rock-salt TeYb | MS2 | cell volume per atom 30.6 Å³/atom [observed: volume = 32.25 Å³/atom (diffraction)]
Al$_3$NP$_2$ (I$\bar{4}$m2, no. 119) | PW91 | cell volume per atom 17.1 Å³/atom
F$_6$SiTl$_2$ (Fm$\bar{3}$m, no. 225) | GGA-PBEsol | cell volume per atom 16.5 Å³/atom
Co$_8$Fe$_3$Pd (P2/m, no. 10), +1% biaxial strain in the (010) plane | EAM (force field) | cell volume per atom 11.7 Å³/atom
CoCuGeSi (Pm, no. 6), +1.6% uniaxial strain along [010] | GGA-PBEsol | cell volume per atom 13.0 Å³/atom
NbSi$_6$TaW (I4mm, no. 107) | r²SCAN | cell volume per atom 14.2 Å³/atom
PtSSe$_3$V (P3m1, no. 156), -3% biaxial strain in the (0001) plane | PBE+D3(BJ) | cell volume per atom 18.9 Å³/atom
Ge$_2$Se$_3$Sn$_4$Te$_3$ (P3m1, no. 156) | PET-OMat-S (machine-learned potential) | cell volume per atom 29.1 Å³/atom
Ba2NbSnO6 (P4/mmm), -1.5% biaxial strain in the (001) plane | MACE-MPA-0 (machine-learned potential) | cell volume per atom 14.4 Å³/atom
zinc-blende GaBi (F-43m) | GGA-PBE | cell volume per atom 33.6 Å³/atom
Hf$_5$N$_8$Zr$_3$ (Cm, no. 8), -3% uniaxial strain along [010] | GGA-PBEsol | cell volume per atom 11.4 Å³/atom
AgAu$_2$In$_2$ (P3m1, no. 156), at 2 GPa | PBE+D3(BJ) | cell volume per atom 19.7 Å³/atom